Calculated properties

GGA-PBEsol run on TaRhPtMn [I-4m2] finished: enthalpy of formation = -0.51 eV per atom
r²SCAN run on orthorhombic Sc2Mn2CoNi3 intermetallic [Fmmm] finished: enthalpy of formation = -0.36 eV per atom
r2SCAN+SOC run on tetragonal Nb6IrPd intermetallic [I4/mmm] finished: cell volume per atom = 17.1 Å^3/atom
Stillinger-Weber (force field) run on Hg3ZnSTe3 [R3m] finished: wavenumber of the lowest-lying optical phonon at the Brillouin zone centre (negative if imaginary) = 27.49 cm⁻¹
GGA-PBEsol run on hexagonal SrAl2 intermetallic [P6/mmm] finished: cell volume per atom = 25.6 Å^3/atom
r2SCAN+D3(BJ) run on monoclinic Bi4Se4I3Cl [Cm] finished: I–neighbour distance averaged over the 3 closest atoms = 3.241 Å, Cl–neighbour distance averaged over the 3 closest atoms = 2.944 Å
SevenNet-l3i5 (machine-learned potential) run on BaLaNi2Bi2 [P-3m1] finished: shear modulus (VRH average) = 16.39 GPa, Young's modulus (Voigt–Reuss–Hill average) = 44.63 GPa, elastic constant C11 = 94.45 GPa, elastic constant C12 = 65.14 GPa, elastic constant C13 = 34.18 GPa, elastic constant C33 = 58.98 GPa
HSEsol run on NiPdZn2As2 [P-4m2] finished: mean density of states in a window of roughly ±0.4 eV centred on EF = 0.237 states/eV per atom
SCAN run on orthorhombic Ga2AlB2N5 [Imm2] (remark: doubtful: it includes the strain energy of another functional's geometry) finished: enthalpy of formation = -0.88 eV per atom
GGA-PBEsol run on monoclinic calcium scandium oxide Ca2Sc2O5 [C2/m] (remark: doubtful) finished: reciprocal of the direction-averaged inverse hole effective mass = 1.403 m0
r²SCAN run on tetragonal ordered AlAs0.2Sb0.8 [I-4m2] finished: calculated density = 4.123 g/cm³, average distance from each atom to its closest neighbor = 2.620 Å, lattice constant a = 4.302 Å, cell parameter along the c axis = 30.34 Å, average distance from the Al site to its 4 nearest neighbors = 2.633 Å
PET-OMat-S (machine-learned potential) run on monoclinic Zn3Pb2SiP6 [C2] (remark: without LO-TO splitting) finished: highest optical phonon frequency at Γ = 449 cm⁻¹
N12 run on TaRhSn [F-43m], +1.5% biaxial strain in the (001) plane finished: cell volume per atom = 19.4 Å^3/atom
GGA-PBEsol run on pyrite-type SnO2 [Pa-3], -0.5% [111] uniaxial strain finished: cell volume per atom = 11.1 Å^3/atom [measured: unstrained SnO2 (P42/mnm): volume 11.91 Å³/atom (diffraction)]
TM run on tetragonal aluminum hafnium tantalum oxide AlHfTaO6 [P4_2nm] (remark: doubtful: it includes the strain energy of another functional's geometry) finished: enthalpy of formation = -3.17 eV per atom
GGA-PBEsol run on tetragonal strontium oxide SrO [P4_2/mnm] finished: cell volume per atom = 22.3 Å^3/atom [measured: SrO (Fm-3m): volume 14.99 Å³/atom (diffraction)]
vdW-DF-cx run on orthorhombic Ag4Al3 intermetallic [Immm], +2% (001) biaxial strain finished: calculated bandgap = 0.00 eV
GGA-PBEsol run on orthorhombic calcium scandium nitride Ca2ScN3 [Immm] (remark: without LO-TO splitting) finished: highest optical phonon frequency at Γ = 448 cm⁻¹
r²SCAN run on orthorhombic mercury phosphide HgP2 [Pna2_1] finished: reciprocal of the direction-averaged inverse hole effective mass = 0.433 m0
HSE run on LaPdMnGe2 [F222] finished: calculated bandgap = 0.00 eV
r²SCAN run on tetragonal Mg4GeSe5 [I4/m] (remark: doubtful: the cell's symmetry or starting geometry may have kept it from a lower structure; without LO-TO splitting) finished: highest optical phonon frequency at Γ = 235 cm⁻¹
GGA-PBEsol run on rhombohedral In6AlAs6Sb [R3m] finished: enthalpy of formation = -0.18 eV per atom
PET-OMat-S+D3(BJ) (machine-learned potential) run on orthorhombic rubidium indium bromide RbInBr3 [Imm2] finished: cell volume per atom = 40.0 Å^3/atom
r²SCAN run on NbRuCo2 [P4/mmm] finished: elastic constant C13 = 190.5 GPa, elastic constant C33 = 391.2 GPa, elastic constant C44 = 179.2 GPa, VRH Poisson's ratio = 0.283, longitudinal wave velocity of the polycrystalline aggregate = 6.609 km/s, S-wave velocity of the polycrystalline material = 3.636 km/s
HLE16 run on rhombohedral Sb3GaS3Se3 [R3] finished: electron band mass = 0.64 m0
LDA run on BaAl2O4 [P6322], +0.75% uniaxial strain along [1-100] finished: calculated direct gap Eg,dir = 3.998 eV [measured: unstrained BaAl2O4 (P63): band gap 5.8 eV (approximate)]
r²SCAN run on monteponite (CdO), -1.2% (001) biaxial strain finished: strain energy per atom = 2.705 meV atom⁻¹, ⟨σ∥⟩ (tension positive) = -2.868 GPa, mean density of states in a window of roughly ±0.2 eV centred on EF = 0.037 states/eV per atom
optPBE-vdW run on In2BNP2 [Cm], -2.25% uniaxial strain along [001] finished: mean density of states in a window of roughly ±0.2 eV centred on EF = 0.034 states/eV per atom, strain energy per atom = 2.980 meV atom⁻¹, longitudinal stress in uniaxial tension (+) or compression (−) = -2.355 GPa
GGA-PBEsol run on monoclinic lead magnesium tin selenide Pb2MgSn3Se6 [C2/m] (remark: doubtful) finished: reciprocal of the direction-averaged inverse hole effective mass = 0.207 m0
MS2 run on HfV2B6 [P6/mmm] finished: enthalpy of formation = -0.74 eV per atom
HSE run on tetragonal MoNi2Al intermetallic [P4/mmm] finished: mean density of states in a window of roughly ±0.2 eV centred on EF = 0.515 states/eV per atom, shear modulus (VRH average) = 101.7 GPa, Young's modulus (Voigt–Reuss–Hill average) = 263.9 GPa, elastic constant C11 = 355.1 GPa, elastic constant C12 = 132.1 GPa, elastic constant C13 = 174.6 GPa
HSE12s run on rhombohedral scandium cadmium aluminum oxide ScCdAlO4 [R3m] finished: calculated bandgap = 3.92 eV